We ran r2SCAN on K2WO4 in C2/m, #12 (remark: without LO-TO splitting) and found that its highest-frequency Γ mode without LO–TO splitting is 942 cm^-1. Experimentally, it has a highest zone-centre phonon of 927 cm⁻¹ (powder, Raman spectroscopy).

We ran r2SCAN+rVV10 on Tl2BiBr5 in Pnma, #62 (remark: without LO-TO splitting) and found that its highest-frequency Γ mode without LO–TO splitting is 157 cm^-1.

When BeSbAs in Pna2_1, #33 is calculated with r2SCAN (remark: without LO-TO splitting), the highest-frequency Γ mode without LO–TO splitting is 508 cm^-1.

When BiPaO4 in I41/amd is calculated with r2SCAN (remark: without LO-TO splitting), the highest-frequency Γ mode without LO–TO splitting is 633 cm^-1.

We ran r2SCAN+rVV10 on K2AgAs in Cmcm, #63 (remark: without LO-TO splitting) and found that its highest-frequency Γ mode without LO–TO splitting is 228 cm^-1.

We ran r2SCAN+rVV10 on GeSb2Se3S in R3m, #160 (remark: without LO-TO splitting) and found that its highest-frequency Γ mode without LO–TO splitting is 258 cm^-1.

We ran r2SCAN+rVV10 on demicheleite-(I) (BiSI) (remark: without LO-TO splitting) and found that its highest-frequency Γ mode without LO–TO splitting is 315 cm^-1. In the lab, BiSI (orthorhombic paraelectric, Pnma) shows a highest zone-centre phonon of 285 cm⁻¹ (film, Raman).

We ran r2SCAN on 2H-LiNbSe2 (remark: without LO-TO splitting) and found that its highest-frequency Γ mode without LO–TO splitting is 396 cm^-1.

We ran r2SCAN on PaO(IO4) in P2_1, #4 (remark: without LO-TO splitting) and found that its highest-frequency Γ mode without LO–TO splitting is 766 cm^-1.

When Tl2HgSnTe4 in I-42m, #121 is calculated with r2SCAN+rVV10 (remark: without LO-TO splitting), the highest-frequency Γ mode without LO–TO splitting is 186 cm^-1.

We ran r2SCAN+rVV10 on KLiBe2F6 in C2/c, #15 (remark: without LO-TO splitting) and found that its highest-frequency Γ mode without LO–TO splitting is 956 cm^-1.

We ran r2SCAN on LuCuO2 in R-3m (remark: without LO-TO splitting) and found that its highest-frequency Γ mode without LO–TO splitting is 691 cm^-1.

When ordered In0.5Ga1.5Se3 in P1, #1 is calculated with r2SCAN (remark: without LO-TO splitting), the highest-frequency Γ mode without LO–TO splitting is 284 cm^-1.

When Ca(N3)2 in Fddd, #70 is calculated with HSE06 (remark: without LO-TO splitting), the highest-frequency Γ mode without LO–TO splitting is 2229 cm^-1.

We ran r2SCAN+rVV10 on NaGaCl4 in I-42m, #121 (remark: without LO-TO splitting) and found that its highest-frequency Γ mode without LO–TO splitting is 373 cm^-1.

When PdGeS in Pca21 is calculated with r2SCAN+rVV10 (remark: without LO-TO splitting), the highest-frequency Γ mode without LO–TO splitting is 357 cm^-1.

When tetragonal zircon BiVO4 in I4_1/amd, #141 is calculated with r2SCAN (remark: without LO-TO splitting), the highest-frequency Γ mode without LO–TO splitting is 877 cm^-1. When it is measured, the highest zone-centre phonon is 858 cm⁻¹ (Raman).

We ran r2SCAN on NaBrCl2 in R-3m, #166 (remark: without LO-TO splitting) and found that its highest-frequency Γ mode without LO–TO splitting is 283 cm^-1.

When LiLuO2 in R-3m, #166 is calculated with r2SCAN (remark: without LO-TO splitting), the highest-frequency Γ mode without LO–TO splitting is 518 cm^-1.

When BeInPO4 in Pna21 is calculated with r2SCAN+rVV10 (remark: without LO-TO splitting), the highest-frequency Γ mode without LO–TO splitting is 1149 cm^-1.

When Ba2NdAlO5 in P2_1, #4 is calculated with r2SCAN (remark: without LO-TO splitting), the highest-frequency Γ mode without LO–TO splitting is 752 cm^-1.

We ran r2SCAN+rVV10 on Cu2ZrSeI4 in I4, #79 (remark: without LO-TO splitting) and found that its highest-frequency Γ mode without LO–TO splitting is 208 cm^-1.

We ran r2SCAN+rVV10 on ordered Hg0.5Cd0.5P2 in Pc, #7 (remark: without LO-TO splitting) and found that its highest-frequency Γ mode without LO–TO splitting is 468 cm^-1.

We ran r2SCAN on orthorhombic KAlO2 (remark: without LO-TO splitting) and found that its highest-frequency Γ mode without LO–TO splitting is 925 cm^-1.